r²SCAN gives rhombohedral Y<sub>2</sub>O<sub>2</sub>ICl [R3m, no. 160] a cell volume per atom of 22.2 A^3/atom. an optimally tuned hybrid (PBE-based) gives monoclinic InGe<sub>2</sub>SbO<sub>8</sub> [C2/c, no. 15] a tuned amount of Fock exchange in the short range of 25.6 % and a spread of the Wannier function used for tuning of 0.82 Å². r²SCAN gives K2CdThO4 [P2/m] a magnetization M of 0.00 Bohr magnetons per atom. G0W0 from r2SCAN predicts that tetragonal PbZr<sub>3</sub>Si<sub>4</sub>O<sub>16</sub> [P-4m2, no. 115] has a calculated G₀W₀ quasiparticle band gap of 4.03 eV. r2SCAN+rVV10 gives cubic RuH (ruthenium monohydride) [Fm-3m, no. 225] a mass per unit volume of 10.92 g cm⁻³, an E<sub>compound</sub> − E<sub>competing</sub> phases of 131 meV/atom, an energy of cohesion of 4.39 eV/atom and a N(E<sub>F</sub>) of 0.53 per eV per atom. PBE gives a (10-10) slab of hexagonal ZrMoP [P-62m, no. 189] a work function φ of 3.71 eV. r2SCAN+rVV10 predicts that hexagonal Sc<sub>2</sub>O<sub>2</sub>S (scandium oxysulfide) [P6<sub>3</sub>/mmc, no. 194] has a cell volume per atom of 13.4 A^3/atom. In experiments on Sc2O2S (P63/mmc), the volume is 13.43 Å³/atom (diffraction). PBEsol gives tetragonal Cs<sub>3</sub>Cd<sub>2</sub>Cl<sub>2</sub>F<sub>5</sub> [I4/mmm, no. 139] a magnetization M of 0.00 Bohr magnetons per atom.